First-principles data

EuTiO3 (space group Pm-3m), +2% uniaxial strain along [110], other dimensions held
functional: GGA-PBE
mean NN distance: 2.134 Å
shortest O–neighbor distance in the first coordination shell: 1.964 Å
maximum first-shell bond length around oxygen: 1.984 Å

InSi₂SbO₈ (space group I4̄m2, tetragonal)
functional: PET-MAD-S 1.6 (machine-learned potential)
lowest zone-center optical phonon frequency (negative if imaginary): 127.9 cm-1

hafnium trichloride (HfCl₃) (space group P6₃/mcm, hexagonal), 1 GPa
functional: PBE+D3(BJ)
remark: doubtful
density of electronic states g(E) within roughly 0.2 eV on either side of the Fermi level: 0.358 states/eV per atom

NbNiSi₄ (space group F222, orthorhombic), 2 GPa
functional: optB88-vdW
mean atomic volume: 14.1 Å^3/atom

ordered Cd₀.₅Zn₀.₅O (space group R3m, rhombohedral), [112̄0], [0001] shear strain component = +3.38%
functional: GGA-PBE
remark: doubtful: it includes the strain energy of another functional's geometry
strain energy E_s: 0.809 meV atom⁻¹

ordered W₀.₇₅Mo₀.₂₅O₃ (space group I4mm, tetragonal), uniaxial strain ε = -2.4% along [110]
functional: PET-OMAD-S (machine-learned potential)
mean atomic volume: 13.8 Å^3/atom

B1 niobium carbide
functional: r²SCAN
ΔE_f: -0.70 eV atom⁻¹
experiment: formation enthalpy -33.2 kcal/mol (298 K)

RhCu (space group P6̄m2, hexagonal)
functional: GGA-PBEsol
ΔE_f: 0.11 eV atom⁻¹

Mg₃Cd₄SeTe₆ (space group Cm, monoclinic), ε_biax = +2% in the (001) plane
functional: PET-OMat-S (machine-learned potential)
mean atomic volume: 35.1 Å^3/atom

GeSi2N4 (space group Pm), -1% biaxial strain in the (100) plane
functional: PET-OMat-S (machine-learned potential)
mean atomic volume: 11.1 Å^3/atom

Ga₂SeTe₂ (space group R3̄m, rhombohedral)
functional: DFT-LDA
mean atomic volume: 23.4 Å^3/atom

RuIrO₄ (space group P4̄2₁m, tetragonal), ε_biax = +1.5% in the (110) plane
functional: BLYP
density of electronic states g(E) within roughly 0.4 eV on either side of the Fermi level: 0.497 states/eV per atom

Ca₄BiAs (space group I4mm, tetragonal)
functional: PBE+D3
bulk modulus: 35 GPa

CdPb₄Se₅ (space group I4̄m2, tetragonal)
functional: PET-OMAD-S (machine-learned potential)
ΔE_f: -0.33 eV atom⁻¹

Sr2CrTiO6 (space group Fm-3m)
functional: r²SCAN
density of electronic states g(E) within roughly 0.2 eV on either side of the Fermi level: 0.365 states/eV per atom
near-E_F spin polarization: 100 %
largest local spin magnetic moment μ_spin: 2.047 Bohr magnetons

Sr₂AsH (space group P4/mmm, tetragonal), biaxially strained by -3% in the (001) plane, cell otherwise fixed
functional: GGA-PBE
remark: doubtful
density of electronic states g(E) within roughly 0.2 eV on either side of the Fermi level: 0.034 states/eV per atom

CsRbPb₂I₆ (space group P4/mmm, tetragonal), 1.5 GPa
functional: GGA-PBEsol
lattice constant a: 6.105 Å
unit cell dimension c: 12.21 Å
calculated density: 5.086 g/cm³
mean NN distance: 3.301 Å
shortest Rb–neighbor distance in the first coordination shell: 4.271 Å
maximum first-shell bond length around rubidium: 4.317 Å

Mg₂HgSn₂S₅ (space group I4/mmm, tetragonal)
functional: SCAN
calculated bandgap: 0.00 eV

K₂InGaSe₄ (space group I4̄2m, tetragonal)
functional: MACE-MPA-0 (machine-learned potential)
mean atomic volume: 29.0 Å^3/atom

TaWSe₄, 2D form, ΔL/L_0 = +2% along the in-plane direction orthogonal to a shortest lattice vector, other dimensions clamped
functional: GGA-PBE
density of electronic states g(E) within roughly 0.2 eV on either side of the Fermi level: 0.519 states/eV per atom
strain energy E_s: 3.765 meV atom⁻¹
uniaxial membrane stress (negative in compression): 1.884 N/m

Pd₂GaSb (space group Pmn2₁, orthorhombic)
functional: GGA-PBEsol
mean atomic volume: 17.4 Å^3/atom

Hf₅NbCN₅ (space group P3m1, trigonal), 8 GPa
functional: r²SCAN
calculated bandgap: 0.00 eV

CdZn3Te4 (space group Cm)
functional: PBE+D3(BJ)
calculated bandgap: 1.10 eV

B31 nickel monosilicide, 10 GPa
functional: PET-OMAD-S (machine-learned potential)
mean atomic volume: 11.2 Å^3/atom
experiment: NiSi (Pnma) at ambient pressure: volume 12.09 Å³/atom (diffraction)

tungsten disulfide (WS₂) (space group P6₃/mmc, hexagonal), ε_biax = +1.2% in the (0001) plane
functional: PET-OMat-S+D3(BJ) (machine-learned potential)
lowest zone-center optical phonon frequency (negative if imaginary): 22.75 cm-1

Sc₂InGaS₆ (space group R3, rhombohedral)
functional: DFT-LDA
CBM effective mass: 0.48 m_0

CoIrSi₂ (space group P4/mmm, tetragonal)
functional: GGA-PBEsol
mean atomic volume: 11.8 Å^3/atom

ordered In₀.₄Al₀.₆P (space group Imm2, orthorhombic), ε_biax = -2% in the (100) plane
functional: PET-OMAD-S+D3(BJ) (machine-learned potential)
mean atomic volume: 21.2 Å^3/atom

WMo₃S₅Se₃ (space group Cm, monoclinic), ε_biax = +2.4% in the (100) plane
functional: PBE+D3(BJ)
CBM effective mass: 0.56 m_0

Mo3VS8 (space group Pmm2), -0.5% biaxial strain in the (010) plane
functional: PBE+D3(BJ)
maximum first-shell bond length around vanadium: 2.349 Å
perpendicular strain ε_⊥ along the (010) normal: 0.168 %

rock-salt ScN (space group Fm-3m), +1.2% uniaxial strain along [110]
functional: DFT-LDA
density of electronic states g(E) within roughly 0.2 eV on either side of the Fermi level: 0.036 states/eV per atom
strain energy E_s: 1.898 meV atom⁻¹
uniaxial stress (+ tensile, − compressive): 4.869 GPa

ordered Al₁.₅Ga₀.₅O₃ (space group R3̄, rhombohedral), ε_biax = -1% in the (0001) plane
functional: GGA-PBEsol
mean atomic volume: 8.7 Å^3/atom